Simulation summary

According to DFT-r2SCAN, Sc6O (scandium oxide) [P-31m, no. 162] (-1.5% [0001] uniaxial strain) has an a-axis lattice constant of 5.720 Å, a cell parameter along the c axis of 5.139 Å, a density ρ of 3.258 g cm⁻³, an average nearest-neighbor distance of 2.237 Å, a min. O–1NN distance of 2.237 Å and a longest O–neighbour distance in the first coordination sphere of 2.237 Å. As measured, unstrained MnPt (P4/mmm) has a = 2.726, c = 3.712 Å (diffraction). At the DFT-r2SCAN level, CuAu-I-type MnPt ((110) plane strained biaxially by +1.5%) shows an a-axis lattice constant of 2.840 Å, a cell parameter along the c axis of 3.716 Å, a density ρ of 13.86 g cm⁻³, an average nearest-neighbor distance of 2.713 Å, a min. Pt–1NN distance of 2.713 Å and a longest Pt–neighbour distance in the first coordination sphere of 2.840 Å. At the DFT-r2SCAN level, ZrTiWSi6 (zirconium titanium tungsten silicide) [P2, no. 3] shows an a-axis lattice constant of 4.775 Å, a b-axis length of 6.585 Å, a cell parameter along the c axis of 4.778 Å, a density ρ of 6.233 g cm⁻³, an average nearest-neighbor distance of 2.552 Å and a lattice parameter β (conventional cell) of 119.4 deg. According to DFT-r2SCAN, CuAl7 [Cmmm] has an a-axis lattice constant of 5.543 Å, a b-axis length of 7.984 Å, a cell parameter along the c axis of 5.540 Å, a density ρ of 3.419 g cm⁻³ and an average nearest-neighbor distance of 2.746 Å. According to r2SCAN+rVV10, VSn2S3Se3 [P3m1, no. 156] (at p = 1 GPa) has an a-axis lattice constant of 3.634 Å, a cell parameter along the c axis of 17.53 Å, a density ρ of 5.148 g cm⁻³, an average nearest-neighbor distance of 2.551 Å and an average V-site bond length (6 nearest neighbors) of 2.494 Å. At the DFT-r2SCAN level, La3Te2S [P-3m1] shows an a-axis lattice constant of 4.403 Å, a cell parameter along the c axis of 11.13 Å, a density ρ of 6.255 g cm⁻³, an average nearest-neighbor distance of 3.100 Å, a min. Te–1NN distance of 3.230 Å and a longest Te–neighbour distance in the first coordination sphere of 3.257 Å. In the lab, unstrained BaS3 (P-421m) shows a = 6.871, c = 4.168 Å (single crystal, X-ray diffraction) and a density of 3.94 g/cm³ (single crystal, X-ray density, X-ray diffraction). At the DFT-HSE06 level, BaS3 [P-421m] (+0.5% biaxial strain in the (001) plane) shows an a-axis lattice constant of 6.934 Å, a cell parameter along the c axis of 4.194 Å, a density ρ of 3.846 g cm⁻³, an average nearest-neighbor distance of 2.351 Å, a min. S–1NN distance of 2.058 Å and a longest S–neighbour distance in the first coordination sphere of 2.058 Å. At the DFT-r2SCAN level, Na3TaS4 (sodium tetrathiotantalate) [I-42m, no. 121] shows an a-axis lattice constant of 6.175 Å, a cell parameter along the c axis of 11.79 Å, a density ρ of 2.793 g cm⁻³, an average nearest-neighbor distance of 2.464 Å and an average nearest-neighbor distance for sulfur atoms of 2.278 Å. Experimentally, unstrained SiP (Cmc21) has a density of 2.4 g/cm³ (powder). According to r2SCAN+D3(BJ), SiP (silicon monophosphide) [P-3m1, no. 164] ((0001) plane strained biaxially by +1%) has an a-axis lattice constant of 3.555 Å, a cell parameter along the c axis of 7.541 Å, a density ρ of 2.376 g cm⁻³, an average nearest-neighbor distance of 2.268 Å, a min. P–1NN distance of 2.268 Å and a longest P–neighbour distance in the first coordination sphere of 2.268 Å. At the DFT-PBEsol level, the La-Cu-Al-Ga compound LaCuAlGa2 [Fmm2, no. 42] shows an a-axis lattice constant of 6.045 Å, a b-axis length of 6.043 Å, a cell parameter along the c axis of 10.28 Å, a density ρ of 6.527 g cm⁻³, an average nearest-neighbor distance of 2.572 Å and an average distance d_avg from Ga to the 4 nearest atoms of 2.546 Å. According to DFT-r2SCAN, the Ta-Mn-Mo compound Ta8MnMo [P-1, no. 2] (at p = 7.5 GPa) has an a-axis lattice constant of 5.354 Å, a b-axis length of 5.359 Å, a cell parameter along the c axis of 6.292 Å, a density ρ of 16.10 g cm⁻³, an average nearest-neighbor distance of 2.690 Å and a min. Mn–1NN distance of 2.687 Å. According to DFT-r2SCAN, the Ir-Pt-Al compound IrPt2Al2 [P-3m1, no. 164] (at p = 20 GPa) has an a-axis lattice constant of 4.001 Å, a cell parameter along the c axis of 5.025 Å, a density ρ of 15.17 g cm⁻³, an average nearest-neighbor distance of 2.447 Å, a min. Al–1NN distance of 2.441 Å and a longest Al–neighbour distance in the first coordination sphere of 2.904 Å. At the DFT-r2SCAN level, ordered Cs0.5Rb0.5K2TeH [I4/mmm, no. 139] (-1.5% [110] uniaxial strain) shows an a-axis lattice constant of 7.693 Å, a cell parameter along the c axis of 11.22 Å, a density ρ of 3.161 g cm⁻³, an average nearest-neighbor distance of 2.958 Å, a min. Te–1NN distance of 3.846 Å and a longest Te–neighbour distance in the first coordination sphere of 3.927 Å. At the DFT-r2SCAN level, Ca2RhAgN (calcium rhodium silver nitride) [P4/mmm, no. 123] shows an a-axis lattice constant of 5.028 Å, a cell parameter along the c axis of 3.788 Å, a density ρ of 5.288 g cm⁻³ and an average nearest-neighbor distance of 2.393 Å. At the DFT-PBEsol level, MgCrH6 (magnesium chromium hydride) [R-3, no. 148] (remark: doubtful) shows an a-axis lattice constant of 4.871 Å. Experiment gives TiCoGe (P-62m) a = 6.222, c = 3.728 Å (Fe2P type). According to DFT-r2SCAN, TiCoGe [P-62m] has an a-axis lattice constant of 6.169 Å, a cell parameter along the c axis of 3.693 Å, a density ρ of 7.344 g cm⁻³, an average nearest-neighbor distance of 2.453 Å, a min. Co–1NN distance of 2.378 Å and a longest Co–neighbour distance in the first coordination sphere of 2.954 Å.